Calculated properties

Formula  Symmetry  Functional  Calculated band gap [eV]  measured
Rb2Au7As4  C2  r2SCAN  0.00  -
ThTaN3  Pm-3m  HSE06  0.90  -
Tl3W2Cl9  R3m, #160  r2SCAN+U  3.30  -
KLu2F7  Cmmm  HSE06  9.05  -
CsLiHg2S3  R3m, #160  HSE06  1.39  -
Rb3Al2(PO4)3  Cmc2_1, #36  DD-r2SCANH with spin-orbit coupling  9.05  -
Li5MnN4  I-42m, #121  HSE06  1.75  -
Be7Se2I10  C222, #21  HSE06  4.16  -
SrCr2As2  I4/mmm, #139  PBE  0.00  band gap = 0 eV (metallic, no gap)
LaIr3Pt2  P6/mmm, #191  r2SCAN  0.00  -
rubidium lead bromide  R-3, #148  HSE06  4.20  -
Ce3Sn  Pm-3m  r2SCAN  0.00  band gap = 0 eV (a metal, no gap)